DFT results

Calculations on cubic cadmium difluoride (at a pressure of 1.5 GPa) with DFT-r2SCAN yield a lattice parameter a of 5.381 Å, a theoretical density of 6.413 g/cm3, a mean nearest-neighbour (NN) spacing of 2.330 Å, a shortest bond length from Cd to its first coordination sphere of 2.330 Å, a distance from cadmium to the furthest atom in its first coordination sphere of 2.330 Å and a volumetric change of -1.265 %. In the lab, CdF2 (Fm-3m) at ambient pressure shows a = 5.391 Å (powder X-ray diffraction) and a density of 6.382 g/cm³ (293 K, given as specific gravity).
Calculations on orthorhombic TiFePt₂Ni₄ (space group Pmmm) (fixed MnFePt₂Ni₄ cell) with DFT (LDA) yield a magnetic moment of 0.6 Bohr magnetons per atom.
Calculations on CaCoO2 (space group P4/mmm) with DFT-PBEsol yield a D(E) averaged from about 0.2 eV below to about 0.2 eV above EF of 0.703 states/eV per atom, a mean Fermi speed of 2.971 10⁵ m/s, a near-EF spin polarization of -73.15 % and a max. atomic spin moment ms of 1.655 μ_B.
Calculations on orthorhombic BaCaHf₂O₆ (space group Imm2) with WC yield a calculated Eg (direct) of 4.044 eV.